With HSE06, we obtain for CaMg(AsO4)(OH) (P212121) (temperature: 300) a lattice thermal conductivity along the c axis at 300 K (BTE, HSE06) of 2.82 W/(m·K). With HSE06, we obtain for CuZn3InS5 (C2221) (temperature: 300) a lattice thermal conductivity along the c axis at 300 K (BTE, HSE06) of 13.31 W/(m·K). With HSE06, we obtain for zinc-blende ZnS (F-43m) (temperature: 300, grain: 20) a lattice thermal conductivity along the c axis at 300 K (BTE, HSE06) of 35.35 W/(m·K). Experiment gives it a thermal conductivity of 0.26 W/(cm K) (zincblende, 300 K). With HSE06, we obtain for calcite-type scandium orthoborate (temperature: 300) a lattice thermal conductivity along the c axis at 300 K (BTE, HSE06) of 17.70 W/(m·K). Experimentally, it has a thermal conductivity of 23 W/(m K) (along c, 300 K, absolute steady-state longitudinal heat flow). Calculations on RhSbO4 (Cmmm) (temperature: 300) with HSE06 yield a lattice thermal conductivity along the c axis at 300 K (BTE, HSE06) of 83.27 W/(m·K). With HSE06, we obtain for Cs2CdSnTe4 (I-42m) (temperature: 300) a lattice thermal conductivity along the c axis at 300 K (BTE, HSE06) of 1.09 W/(m·K). With HSE06, we obtain for hexagonal YGaO3 (P63cm) (temperature: 300) a lattice thermal conductivity along the c axis at 300 K (BTE, HSE06) of 13.48 W/(m·K). With HSE06, we obtain for Ca2HfO4 (Pbca) (temperature: 300) a lattice thermal conductivity along the c axis at 300 K (BTE, HSE06) of 4.89 W/(m·K). Calculations on antifluorite dilithium oxide (temperature: 300) with HSE06 yield a lattice thermal conductivity along the c axis at 300 K (BTE, HSE06) of 20.72 W/(m·K). With HSE06, we obtain for MgGa2GeN4 (Pmn21) (temperature: 300) a lattice thermal conductivity along the c axis at 300 K (BTE, HSE06) of 97.49 W/(m·K). Calculations on Sb2Se3 (P21/c) (temperature: 300) with HSE06+D3 yield a lattice thermal conductivity along the c axis at 300 K (BTE, HSE06) of 1.66 W/(m·K). In experiments on Sb2Se3 (Pnma), the thermal conductivity is 1 W/(m K) (300 K). Calculations on ilmenite-type calcium metastannate (temperature: 300) with HSE06 yield a lattice thermal conductivity along the c axis at 300 K (BTE, HSE06) of 9.13 W/(m·K). When CaSnO3 (Pnma) is measured, the thermal conductivity is 0.0302 W/(cm K) (317.9 K, specimen density 5.08 g/cm3, 0.57% water absorption, second run). Calculations on Cd2HfO4 (C2/m) (temperature: 300) with HSE06 yield a lattice thermal conductivity along the c axis at 300 K (BTE, HSE06) of 7.43 W/(m·K). Calculations on scheelite-type strontium molybdate(VI) (temperature: 300) with HSE06 yield a lattice thermal conductivity along the c axis at 300 K (BTE, HSE06) of 2.75 W/(m·K). When SrMoO4 (I41/a) is measured, the thermal conductivity is 4.2 W/(m K) (tetragonal, single crystal, along c, 300 K). Calculations on delafossite CuRhO2 (temperature: 300) with HSE06 yield a lattice thermal conductivity along the c axis at 300 K (BTE, HSE06) of 99.69 W/(m·K). With HSE06, we obtain for CuHg2GaSe4 (I-42m) (temperature: 300) a lattice thermal conductivity along the c axis at 300 K (BTE, HSE06) of 1.07 W/(m·K).